Simulation summary

formula  functional  shear modulus of a randomly oriented polycrystal [GPa]  isotropic Young's modulus [GPa]  ν_iso  elastic modulus C11 [GPa]  elastic modulus C12 [GPa]  elastic modulus C13 [GPa]  experimental value
rock-salt barium oxide  BEEF-vdW  35.7  90.8  0.272  113  42.8  42.8  shear modulus 35.4 GPa, Poisson's ratio 0.287 (rock salt, 296 K, adiabatic, Hill average of single-crystal constants, ultrasonic pulse), C11 125.7 GPa (single crystal, 293 K, ultrasonic), C12 48.1 GPa (single crystal, 293 K, ultrasonic)